First-principles data

DFT (PBE) predicts that PbCdH4 (space group P4/mmm) (at 8 GPa) has a lattice constant a of 3.609 Å, a lattice constant c of 5.198 Å, a density of 7.938 g/cm³, a mean distance to the nearest neighbour of 2.188 Å, a shortest distance from H to its first shell of neighbours of 2.169 Å and a longest distance from H to its first shell of neighbours of 2.791 Å.
DFT (PBEsol) gives tetragonal WO2 (space group P4_2/mnm) (fixed ZrO2 cell) a density of states within about 0.2 eV of the Fermi level of 0.875 states/eV per atom.
DFT (PBE) gives trigonal MgMn5S3Se3 (space group P3m1) (fixed MgCd5S3Se3 cell) a net magnetic moment of 2.1 μB/atom.
DFT (PBE) gives tetragonal CoCuAl (space group I4mm) a mean Fermi velocity of 4.039 10⁵ m/s.
HSE06@PBE gives orthorhombic Na2Au4CdS4 (space group Ibam) a computed band gap of 2.2 eV.
r2SCAN meta-GGA gives rhombohedral ordered Mg0.5Hg0.5S (space group R3m) (-1.5% (0001) biaxial strain) a strain normal to the (0001) plane of 1.357 %.
DFT-LDA predicts that Ge2BiSbTe5 (space group R3m) has a formation energy of -0.1 eV/atom.
DFT (PBEsol) predicts that rhombohedral K4PtNi (space group R-3m) (uniaxially strained by +2% along [1-100]) has a net magnetic moment of 0.0 μB/atom.
DFT (PBEsol) predicts that cubic ordered GaAs0.75P0.25 (space group P-43m) has a lattice constant a of 5.604 Å, a density of 5.043 g/cm³ and a mean distance to the nearest neighbour of 2.404 Å.
DFT (PBEsol) gives ZnCl2 (space group I-42d) a volume of 26 Å³/atom. In the lab, ZnCl2 (P21/c) shows a volume of 25.33 Å³/atom (diffraction).
DFT (PBE) predicts that spinel CoRh2O4 (under 6 GPa) has a largest spin moment on one atom of 2.220 μB. When CoRh2O4 (Fd-3m) is measured, the ordered moment is 3.11 μB (for Co, at 4 K, by neutron diffraction, on a powder).
DFT (PBE) predicts that a freestanding sheet of Sb2Te3 has a mean in-plane Young's modulus of the sheet of 55.65 N/m.
DFT (PBEsol) predicts that orthorhombic Pb2SbVO6 (space group Amm2) (+2% strain along the [010] axis, no transverse cell relaxation) has a mean distance to the nearest neighbour of 2.057 Å, a shortest distance from O to its first shell of neighbours of 1.917 Å and a longest distance from O to its first shell of neighbours of 2.129 Å.
SevenNet-0 (machine-learned potential) predicts that a freestanding sheet of BiTeCl (uniaxial strain εxx = -0.8%, x ∥ shortest lattice vector) (remark: without LO-TO splitting) has a highest zone-center phonon frequency of 174 cm-1.
DFT-LDA gives monoclinic ordered Sn0.25Ge0.75S (space group C2/m) (biaxially strained by -3% in the (001) plane, cell otherwise fixed) an energy relative to the unstrained cell of 22.24 meV/atom and a mean in-plane stress, positive in tension of -5.987 GPa.
GLLB-SC gives NaCuO (space group I4/mmm) a computed smallest direct gap of 3.324 eV.